Simulation summary

LiLaScCd (F-43m) was studied in PET-OMat-S (machine-learned potential), where its volume equals 26 Å³/atom.

germanium selenide (GeSe) (Pmn21) was studied in DFT-LDA (remark: doubtful), where its lowest optical phonon at the zone centre (negative if imaginary) equals -29.15 cm⁻¹.

Within Stillinger-Weber (force field), Cd3Zn2Se2Te3 (Imm2) is found to have a volume of 29 Å³/atom.

Within r2SCAN meta-GGA, Ti4Mg3 (P6/mmm) (remark: without LO-TO splitting) is found to have a highest zone-center phonon of 481 cm-1.

zinc molybdate (ZnMoO4) (P21/c) was studied in DFT (PBEsol) (remark: doubtful: the cell may not be fully relaxed), where its mean electronic relative permittivity equals 2.423.

Within rVV10, Sb2PS2 (C2/m) is found to have a volume of 25 Å³/atom.

Within DFT-LDA, Ca2PdIn (P4/mmm) is found to have a volume of 23 Å³/atom.

Within HSE03, iron chromium sulfide (FeCr2S4) (C2/m) (at 3 GPa) is found to have a volume of 13 Å³/atom. As measured, FeCr2S4 (Fd-3m) at ambient pressure has a volume of 17.85 Å³/atom (diffraction).

Y2IrSi (Amm2) was studied in PET-OMAD-S (machine-learned potential), where its volume equals 21 Å³/atom.

Within DFT (PBEsol), Hf6Nb2MoIn3 (Cmmm) is found to have a density of 11.75 g/cm³, a mean distance to the nearest neighbour of 2.906 Å, a lattice constant a of 4.900 Å, a lattice constant b of 14.68 Å, a lattice constant c of 6.671 Å and a mean distance from the Mo site to its 8 nearest neighbours of 2.864 Å.

Within PET-OMat-S (machine-learned potential), α-quartz silica (P3221) is found to have a mean lattice thermal conductivity at 300 K of 5.712 W/(m K), a lattice thermal conductivity across the c axis at 300 K of 4.514 W/(m K), a lattice thermal conductivity along the c axis at 300 K of 8.110 W/(m K) and a mean lattice thermal conductivity at 300 K with a single isotope of each element of 5.725 W/(m K). When SiO2 (P3221) is measured, the thermal conductivity is 7.6 W/(m K) (low-quartz, 298 K, average over crystal directions), the thermal conductivity is 7.243 W/(m K) (quartz, single crystal, in the basal plane, 273 K) and the thermal conductivity is 0.104 W/(cm K) (quartz, single crystal, along c, 300 K, recommended values, high purity).

Within r2SCAN meta-GGA, Zn2CdAl2 (I4/mmm) is found to have a volume of 18 Å³/atom.